First-principles data

## RbGdTeS (Pmmn)
a learned potential, which relaxed it where DFT didn't results
volume, as a learned potential alone relaxes it: 32.89 Å³ per atom
formation energy, as a learned potential alone relaxes it: -1.845 eV per atom
energy above rivals, as a learned potential alone relaxes it: 5 meV per atom

## P (Im-3m)
r2SCAN+rVV10 results
density: 3.62 g/cm³
cohesive energy: 2.70 eV/atom
states at Fermi level: 0.446 per eV per atom
experiment: P (P4 molecular solid): density = 1.82 g/cm³ (298 K); P (white, I-43m): cohesive energy = 75.18 kcal/mol (enthalpy of atomisation at 298.15 K)

## Au₂Cs₃N₃ (C2/m, #12)
r2SCAN results
mass that the first step takes up as O2: 0.8 %

## KCdAs (P63/mmc)
DD-RSH-CAM with spin-orbit coupling results
calculated excess of the least direct gap over the band gap by DD-RSH-CAM: 0.00 eV

## VSb₂ (I4/mcm, #140)
PBEsol results
volume: 19.5 Å³ per atom
experiment: volume = 20.18 Å³/atom (293 K, diffraction)

## ZnTl₂Br₄ (Pnma, #62)
r2SCAN+rVV10 results
formation energy: -0.99 eV per atom

## NaK₂Sb (P6₃/mmc, #194)
HSEsol results
formation energy: -0.51 eV per atom

## Ca₂SbF₄ (R-3m, #166)
r2SCAN results
density: 3.88 g/cm³
energy above competing phases: 42 meV/atom
cohesive energy: 5.06 eV/atom

## MgCO₃ (Pnma, #62)
PBE results
volume: 10.0 Å³ per atom
experiment: MgCO3 (R-3c): volume = 9.31 Å³/atom (diffraction)

## Al₂CuZr (R-3m, #166)
PBEsol, at 300 K with vibrations results
volume at 300 K with vibrations by PBEsol: 15.97 Å³ per atom

## NiIBr (Pnma, #62)
PBEsol results
width W of the frontier d bands: 1.13 eV
strongest hopping in the frontier d bands: 0.160 eV
dimensions in which the strong hoppings join the ions: 2
spread of the frontier d orbitals' levels: 0.01 eV

## CuY₂KSe₄ (Cmcm, #63)
PBE results
volume: 26.0 Å³ per atom

## LiPtAs (P63/mmc)
the learned potential PET-MAD, at its own relaxed structure and not DFT's results
volume in a learned potential, at its own relaxed structure: 15.22 Å³ per atom
formation energy in a learned potential, at its own relaxed structures: -0.613 eV per atom
energy above rivals in a learned potential, at its own relaxed structures: 89 meV per atom

## ordered Cs₀.₅Rb₀.₅Au (C2/c, #15), compare: mixture
PBE results
volume in PBE: 40.02 Å³ per atom
formation energy in PBE: -0.289 eV per atom

## SnNi₂S₄ (Cmmm, #65)
r2SCAN results
formation energy: -0.44 eV per atom

## RhCa₃O₆ (R-3c, #167), transition: Néel
r2SCAN linear response, Monte Carlo results
Néel temperature by linear response: 78 K

## AgCs₃O₂ (C2/c, #15)
r2SCAN results
magnetic moment: 0.00 μB per atom

## Bi₃Zr₅ (P6₃/mcm, #193)
PBE results
calculated band gap: 0.00 eV

## MgV3O4 (C2/m)
r2SCAN+U results
magnetic moment: 0.00 μB per atom

## Co₃FeMn₆ (P4/nmm, #129)
r2SCAN results
largest atomic moment: 3.75 μB
magnetisation: 0.00 T
size of the spin polarisation at Fermi level: 0.0 %
lead of parallel spins over the best other order: -131 meV per magnetic atom

## Al₂MnO₄ spinel, u: 6.2, double counting: following, kelvin: 600
PBEsol+DMFT at 600 K with U = 6.2 eV results
magnetic ions' share of the states at the poorer edge of the gap by DMFT, taken as 0 if there is no gap or a wide band sets it: 0.0 %

## Zr₂YLiO₆ (Pmn2₁, #31)
r2SCAN results
formation energy: -3.51 eV per atom

## fergusonite TaYbO₄ (C2/c, #15)
HSE06 results
calculated band gap: 4.63 eV

## K4Au5Sn (C2/m), no spin
r2SCAN results
volume: 28.9 Å³ per atom